ordered Mg<sub>0.5</sub>Zn<sub>0.5</sub>Cl<sub>2</sub> [Cmmm] / SevenNet-l3i5 (machine-learned potential) (remark: without LO-TO splitting) / highest-frequency Γ mode without LO–TO splitting: 315 cm^-1
Ce<sub>2</sub>ZrO<sub>6</sub> [P-3m1] / DFT-PBE (remark: without LO-TO splitting) / highest-frequency Γ mode without LO–TO splitting: 541 cm^-1
Rb2Mg2SbBi [P4mm], -1% uniaxial strain along [001] / DFT-PBE (remark: without LO-TO splitting) / highest-frequency Γ mode without LO–TO splitting: 243 cm^-1
hexagonal close-packed Ru, (10-10) in-plane biaxial strain of -2.4%, no out-of-plane cell relaxation / GFN1-xTB (tight binding) (remark: without LO-TO splitting) / highest-frequency Γ mode without LO–TO splitting: 262 cm^-1
Sc<sub>5</sub>GaN<sub>6</sub> [C2/m] / PET-MAD-S 1.6 (machine-learned potential) (remark: without LO-TO splitting) / highest-frequency Γ mode without LO–TO splitting: 663 cm^-1
AlSc3N4 [Pmmm] / PET-OMat-S (machine-learned potential) (remark: without LO-TO splitting) / highest-frequency Γ mode without LO–TO splitting: 673 cm^-1
Al<sub>2</sub>AgCu [P-6m2] / DFT-PBEsol (remark: without LO-TO splitting) / highest-frequency Γ mode without LO–TO splitting: 288 cm^-1
C15 ScAl<sub>2</sub> [Fd-3m] / PET-OMAD-S (machine-learned potential) (remark: without LO-TO splitting) / highest-frequency Γ mode without LO–TO splitting: 467 cm^-1
Cs<sub>3</sub>YbF<sub>6</sub> [Fm-3m] / SevenNet-0 (machine-learned potential) (remark: without LO-TO splitting) / highest-frequency Γ mode without LO–TO splitting: 375 cm^-1
Al<sub>2</sub>NP [P3m1] / optB88-vdW (remark: without LO-TO splitting) / highest-frequency Γ mode without LO–TO splitting: 630 cm^-1
zincblende MgSe [F-43m] / r2SCAN+D4 (remark: without LO-TO splitting) / highest-frequency Γ mode without LO–TO splitting: 277 cm^-1
Cs2Sn2Cl3Br3 [Pmmm] / PET-OMat-S (machine-learned potential) (remark: without LO-TO splitting) / highest-frequency Γ mode without LO–TO splitting: 222 cm^-1
NbHfSr2O6 [P4/mmm] / DFT-PBE (remark: without LO-TO splitting) / highest-frequency Γ mode without LO–TO splitting: 717 cm^-1
TaNb<sub>2</sub>Si<sub>3</sub>C<sub>6</sub> [P3m1] / PET-MAD-S 1.6 (machine-learned potential) (remark: without LO-TO splitting) / highest-frequency Γ mode without LO–TO splitting: 858 cm^-1
SiGe3 [P-4m2], +3.6% biaxial strain in the (001) plane / DFT-PBE (remark: without LO-TO splitting) / highest-frequency Γ mode without LO–TO splitting: 360 cm^-1
trigonal Se [P3<sub>2</sub>21], (0001) in-plane biaxial strain of +1.6%, no out-of-plane cell relaxation / optB88-vdW (remark: without LO-TO splitting) / highest-frequency Γ mode without LO–TO splitting: 197 cm^-1; vs measured: unstrained Se (chain-structured selenium, P3121): highest zone-centre phonon = 236 cm⁻¹ (powder, Raman spectroscopy)